DFT results

trigonal Ge<sub>2</sub>Si (P3m1, trigonal), substitutional In impurity at the Ge site (site 6 of 8), dopant: In, 12.5%; DFT-PBE; lattice constant a: 4.028 Å; lattice constant c: 20.09 Å; mean distance from the doped site to its 4 nearest neighbours: 2.624 Å; change in volume per atom: 3.808 %
Nb2C (P-3m1), under -1% of biaxial strain in the (0001) plane; DFT-PBEsol; lattice constant a: 3.079 Å; lattice constant c: 4.975 Å; vs experimental value: unstrained Nb2C (Mo2C type, pseudohexagonal, P-3m1): a = 3.128, c = 4.974 Å
orthorhombic IrNiSi<sub>2</sub> (Pmm2, orthorhombic); SevenNet-0 (machine-learned potential); shear modulus (Hill average): 56.95 GPa; Young's modulus (Hill average): 157.8 GPa; Poisson's ratio (Hill average): 0.385; longitudinal speed of sound in a polycrystal: 5.538 km/s; transverse speed of sound in a polycrystal: 2.391 km/s; elastic Debye temperature: 343.8 K
rhombohedral VNbC<sub>2</sub> (R-3m, rhombohedral), (10-10) face, film 5.3 angstroms in thickness; DFT-PBE; work function: 4.15 eV
wurtzite CdTe, (11-20) face, film 9.4 angstroms in thickness; DFT-PBE; electron affinity: 3.86 eV; vs experimental value: CdTe (cubic, F-43m): electron affinity = 4.28 eV
orthorhombic GaBNP (Pmn2<sub>1</sub>, orthorhombic); DFT-PBEsol; bulk modulus: 171 GPa
orthorhombic Mo<sub>2</sub>AsP (Pmn2<sub>1</sub>, orthorhombic), (100) face, film 9.9 angstroms in thickness; DFT-PBE; surface energy: 1.69 J/m²
tetragonal RbAuO (I4/mmm, tetragonal); HSE06@PBE; calculated smallest direct gap: 2.936 eV
monoclinic SnSiO<sub>4</sub> (P2<sub>1</sub>, monoclinic); DFT-PBEsol; lattice constant a: 5.330 Å; lattice constant b: 4.237 Å; lattice constant c: 7.807 Å; density: 3.970 g/cm³; mean distance to the nearest neighbour: 1.745 Å; β of the conventional cell: 90.07 °
rock salt SrS, (110) face, film 16.9 angstroms in thickness; DFT-r2SCAN; surface energy: 0.93 J/m²
hexagonal CaCu<sub>5</sub> (P6/mmm, hexagonal); DFT-PBEsol; lattice constant a: 5.008 Å; lattice constant c: 4.015 Å; vs experimental value: a = 5.09, c = 4.09 Å (CaCu5 type)
monoclinic Sn<sub>4</sub>S<sub>5</sub>Se<sub>3</sub> (Pm, monoclinic), 2D form, 1-layer; MACE-MPA-0+D3(BJ) (machine-learned potential); cleavage energy: 0.36 J/m²
tetragonal SiGe<sub>3</sub>O<sub>8</sub> (P-4m2, tetragonal); rigid-ion Morse (force field); volume: 19.8 Å³ per atom
14H-CdI<sub>2</sub>, 2D form, 1-layer; PBEsol+D3(BJ); electron affinity: 3.63 eV
rock salt NaBr, (110) face, film 6.3 angstroms in thickness; DFT-r2SCAN; surface energy: 0.34 J/m²; vs experimental value: NaBr (Fm-3m): surface energy = 0.178 J/m² ((001) face, extrapolated to 0 K, cleavage or contact angle)
zinc blende GaP; DFT-PBEsol; highest zone-centre vibration of the computed cell: 359.5 cm⁻¹
trigonal GaAlNP (P3m1, trigonal), (11-20) face, film 8.7 angstroms in thickness; r2SCAN+D3(BJ); electron affinity: 4.09 eV
orthorhombic WTiO<sub>4</sub> (Imm2, orthorhombic), substitutional Al impurity at the Ti site, 1/4 substitution; DFT-PBEsol; lattice constant a: 3.862 Å; lattice constant b: 6.051 Å; lattice constant c: 8.902 Å; mean distance from the doped site to its 5 nearest neighbours: 1.849 Å; change in volume per atom: 8.445 %
monoclinic GeSi<sub>7</sub> (Pm, monoclinic); MACE-MPA-0 (machine-learned potential); volume: 20.8 Å³ per atom
rhombohedral GaAl<sub>3</sub>O<sub>6</sub> (R3, rhombohedral), neutral vacant Al site (site 1 of 3), 40-atom cell, μ<sub>i</sub> = μ<sub>i</sub>(pure element); DFT-PBEsol; formation energy: 12.23 eV
orthorhombic ThSb<sub>2</sub> (Cmme, orthorhombic), neutral B interstitial, +1.5% biaxial (110) strain, 24-atom supercell, Sb-rich conditions; r2SCAN+rVV10 (remark: doubtful); formation energy: 1.48 eV
tetragonal TaCo<sub>2</sub>Al (P4/mmm, tetragonal), (110) face, film 5.9 angstroms in thickness; DFT-r2SCAN; calculated band gap: 0.00 eV
CoPtAl2 (P4/mmm), (110) surface, 6.4 Å film; DFT (LDA) (remark: doubtful); work function: 5.00 eV
tetragonal Na<sub>3</sub>Sn (I4/mmm, tetragonal), (100) face, film 7.2 angstroms in thickness; PET-OMAD-S (machine-learned potential); surface energy: 0.29 J/m²
layered hexagonal AlN; DFT-PBEsol; volume: 9.8 Å³ per atom; vs experimental value: AlN (P63mc): volume = 10.43 Å³/atom (diffraction)
hexagonal BaAu<sub>2</sub> (P6/mmm, hexagonal), (11-20) face, film 4.8 angstroms in thickness; DFT-r2SCAN (remark: doubtful: it includes the strain energy of another functional's geometry); surface energy: 0.74 J/m²
tetragonal ZrTiN<sub>2</sub> (P4/mmm, tetragonal), (110) face, film 8.8 angstroms in thickness; vdW-DF (remark: doubtful: it includes the strain energy of another functional's geometry); surface energy: 1.29 J/m²
monoclinic Al<sub>4</sub>AsPBi<sub>2</sub> (Pm, monoclinic); DFT-PBE; volume: 27.3 Å³ per atom
2H-SnS<sub>2</sub> (P-3m1, trigonal); revPBE+D3(BJ); hole mass (harmonic mean over directions): 0.527 m_e
anticotunnite Na<sub>2</sub>S, (010) face, film 4.3 angstroms in thickness; DFT-PBEsol (remark: doubtful: it includes the strain energy of another functional's geometry); surface energy: 0.32 J/m²
monoclinic MnFeAlGaF<sub>10</sub> (Cm, monoclinic); DFT-PBEsol; calculated band gap: 0.34 eV
rhombohedral ScNbC<sub>2</sub> (R-3m, rhombohedral), neutral Sc-on-Nb antisite defect, 28-site supercell; DFT-r2SCAN; density of states within about 0.4 eV of the Fermi level: 0.220 states/eV per atom